First-principles data

[mTASK] GaB2As2Sb (space group Imm2), -0.5% biaxial strain in the (100) plane: electronic density of states near the Fermi level (within about 0.2 eV) = 0.026 states/eV per atom
[PBEsol] Ag3 Cu4 Rh1 (space group P2/m): electronic density of states near the Fermi level (within about 0.2 eV) = 0.463 states/eV per atom, polycrystalline shear modulus in the Voigt-Reuss-Hill approximation = 52.66 GPa, Young's modulus E in the Hill approximation = 142.1 GPa, Hill-averaged Poisson ratio = 0.349, aggregate compressional wave velocity V_P = 4.698 km/s, polycrystalline shear wave velocity = 2.262 km/s
[LDA (VWN)] CaMn2Sb2 (space group P-3m1) (remark: not the ground state): electronic density of states near the Fermi level (within about 0.2 eV) = 1.150 states/eV per atom, near-E_F spin polarization = -38.03 %, maximum spin magnetic moment on a single atom = 2.780 μB; vs lab value: ordered moment 2.8 μB (trigonal CaAl2Si2-type, for Mn, neutron diffraction)
[LDA] Cr2 S6 Ti1 (space group C2/m), uniaxial [010] strain of +1.5%: electronic density of states near the Fermi level (within about 0.2 eV) = 0.466 states/eV per atom, near-E_F spin polarization = 64.53 %, maximum spin magnetic moment on a single atom = 2.633 μB
[LDA] Ga1 Mg3 Sn4 (space group Pmmm), biaxially strained by +0.5% in the (001) plane: electronic density of states near the Fermi level (within about 0.2 eV) = 0.435 states/eV per atom
[vdW-DF-cx] Ge2 Ni2 Pd1 Rh1 (space group P4mm), uniaxial [100] strain of +0.75%: electronic density of states near the Fermi level (within about 0.2 eV) = 0.401 states/eV per atom
[rMS-RPBEl] Al3 Nb1 Ru4 (space group Cmmm): electronic density of states near the Fermi level (within about 0.2 eV) = 0.438 states/eV per atom
[r²SCAN] Co2 Nb3 Si4 Ta1 (space group C2): electronic density of states near the Fermi level (within about 0.2 eV) = 0.598 states/eV per atom, polycrystalline shear modulus in the Voigt-Reuss-Hill approximation = 141.0 GPa, Young's modulus E in the Hill approximation = 350.3 GPa, Hill-averaged Poisson ratio = 0.242, aggregate compressional wave velocity V_P = 7.111 km/s, polycrystalline shear wave velocity = 4.147 km/s
[r²SCAN] Au3Sn (space group Pmmn): electronic density of states near the Fermi level (within about 0.2 eV) = 0.234 states/eV per atom
[rev-vdW-DF2] Bi3Se4 (space group R-3m): electronic density of states near the Fermi level (within about 0.2 eV) = 0.419 states/eV per atom
[r2SCAN+D4] ordered Mg0.5Cd0.5Te (space group P4/mmm): electronic density of states near the Fermi level (within about 0.2 eV) = 0.272 states/eV per atom, average v_F = 3.707 10⁵ m/s
[TM] O6 Pb2 Ru1 Ta1 (space group P4/mmm): electronic density of states near the Fermi level (within about 0.2 eV) = 0.242 states/eV per atom, near-E_F spin polarization = -78.86 %, maximum spin magnetic moment on a single atom = 0.753 μB
[LDA] Al3 In1 N3 Sb1 (space group P3m1): electronic density of states near the Fermi level (within about 0.2 eV) = 0.137 states/eV per atom
[AM05] yttrium disilicide (YSi2) (space group Cmcm): electronic density of states near the Fermi level (within about 0.2 eV) = 0.476 states/eV per atom
[SCAN] Cr3 Ge1 (space group Pm-3n): electronic density of states near the Fermi level (within about 0.2 eV) = 0.714 states/eV per atom
[SCAN+rVV10] Co1 Re1 Ti4 (space group Cmmm): electronic density of states near the Fermi level (within about 0.2 eV) = 1.223 states/eV per atom
[LDA] Mo4Se3Te5, sheet: electronic density of states near the Fermi level (within about 0.2 eV) = 0.264 states/eV per atom
[vdW-DF-cx] Au6 In1 Sr2 (space group Fm-3m) (remark: doubtful): electronic density of states near the Fermi level (within about 0.2 eV) = 0.244 states/eV per atom
[PBEsol] Co2 Ni4 Pd1 Pt1 (space group Pmmm): electronic density of states near the Fermi level (within about 0.2 eV) = 1.443 states/eV per atom, near-E_F spin polarization = -76.13 %, maximum spin magnetic moment on a single atom = 1.776 μB, magnetocrystalline anisotropy energy (MAE, easy axis positive) = 0.074 meV/atom, E_MCA/V (easy axis positive) = 1.020 MJ/m³, atomic orbital magnetic moment (most magnetic element) = 0.105 μB
[r²SCAN] Al1 Fe6 Ge1 (space group P4/mmm): electronic density of states near the Fermi level (within about 0.2 eV) = 0.428 states/eV per atom, near-E_F spin polarization = 11.01 %, maximum spin magnetic moment on a single atom = 2.641 μB
[r2SCAN+SOC] Cr1 Mg6 (space group Fm-3m) (remark: not the ground state): electronic density of states near the Fermi level (within about 0.2 eV) = 0.377 states/eV per atom, maximum spin magnetic moment on a single atom = 3.920 μB, magnitude of the largest atomic orbital magnetic moment = 0.012 μB
[LDA] Cu5 In1 Zn4 (space group P4/mmm), under uniaxial strain of +1.6% in the [110] direction, other dimensions fixed: electronic density of states near the Fermi level (within about 0.2 eV) = 0.230 states/eV per atom
[PBEsol] Fe2 Pt2 V1 (space group C2/m) (remark: doubtful): electronic density of states near the Fermi level (within about 0.2 eV) = 1.020 states/eV per atom, near-E_F spin polarization = -28.61 %, maximum spin magnetic moment on a single atom = 2.525 μB
[LDA] Cr1 Mo2 N4 Nb1 (space group P3m1): electronic density of states near the Fermi level (within about 0.2 eV) = 0.545 states/eV per atom
[PBEsol] Pt2Ge3Se5 (space group R-3m) (remark: doubtful): electronic density of states near the Fermi level (within about 0.2 eV) = 0.436 states/eV per atom
[r²SCAN] Lu1 P5 Y4 (space group I4/m), biaxially strained by +1% in the (001) plane: electronic density of states near the Fermi level (within about 0.2 eV) = 0.070 states/eV per atom, total energy per atom referenced to zero strain = 2.978 meV/atom, mean in-plane stress σ_∥ (positive = tensile) = 2.189 GPa
[optB88-vdW] ZrSeTe (space group P3m1), +2.4% biaxial strain in the (0001) plane, other dimensions held: electronic density of states near the Fermi level (within about 0.2 eV) = 0.186 states/eV per atom
[MS2] PdCu8 (space group I4/mmm) (remark: doubtful: the k-mesh, or the interpolation on it, may be too coarse): electronic density of states near the Fermi level (within about 0.2 eV) = 0.299 states/eV per atom
[HSE06] Mo2 S4 Ta1 (space group C2/m): electronic density of states near the Fermi level (within about 0.2 eV) = 0.155 states/eV per atom
[LDA] Cu1 La2 Mn1 Si4 (space group Amm2): electronic density of states near the Fermi level (within about 0.2 eV) = 0.644 states/eV per atom, near-E_F spin polarization = -39.49 %, maximum spin magnetic moment on a single atom = 2.196 μB
[PBEsol] Mo1 N4 Ti1 Zr2 (space group P2/m), biaxially strained by -1.5% in the (100) plane: electronic density of states near the Fermi level (within about 0.2 eV) = 0.347 states/eV per atom, total energy per atom referenced to zero strain = 7.181 meV/atom, mean in-plane stress σ_∥ (positive = tensile) = -7.120 GPa
[HSE06] Co3 Ni1 Pd2 Pt2 (space group I-4m2), biaxially strained by -0.75% in the (100) plane (remark: doubtful: the cells may differ in a second way, such as a distortion that only some of them made, so their differences needn't come from the stated change): electronic density of states near the Fermi level (within about 0.2 eV) = 0.310 states/eV per atom